Simulation summary

[DFT-PBEsol] Ge₃Si₆C(112̄0) surface (No. 160), 7.5-Å-thick slab (remark: doubtful: the cells may differ in a second way, such as a distortion that only some of them made, so their differences needn't come from the stated change): DOS within ~0.2 eV of EF = 0.245 states/eV per atom
[r2SCAN+D3(BJ)] BiBr3 (P21/c): average volume per atom = 35.7 Å³ per atom; vs experiment: BiBr3 (C2/m): volume = 36.37 Å³/atom (diffraction)
[DFT (LDA)] Y2Au2ZnHg2 (Cm) (remark: doubtful: it includes the strain energy of another functional's geometry): E_form = -0.65 eV per atom
[DFT-r2SCAN] WV₂IrO₈(010) surface (No. 44), 9.9-Å-thick slab: DOS within ~0.2 eV of EF = 0.216 states/eV per atom, electron spin polarization in an energy window around EF = 99.87 %, largest on-site spin moment = 1.230 Bohr magnetons
[DFT-r2SCAN] ZrMnGe(001) surface (No. 139), 13.5-Å-thick slab: DOS within ~0.2 eV of EF = 0.550 states/eV per atom, electron spin polarization in an energy window around EF = -4.70 %, largest on-site spin moment = 3.609 Bohr magnetons
[HISS] TaNb₂Ge₆ (No. 21), Zr_Ta defect, 1 in every 4 substituted: DOS within ~0.4 eV of EF = 0.257 states/eV per atom
[r2SCAN+D3(BJ)] SnNbVS₆ (No. 156): DOS within ~0.4 eV of EF = 0.416 states/eV per atom, electron spin polarization in an energy window around EF = 51.53 %, largest on-site spin moment = 1.264 Bohr magnetons
[DFT-PBEsol] TiRh₂Si(100) surface (No. 139), 5.9-Å-thick slab: vacuum work function = 4.41 eV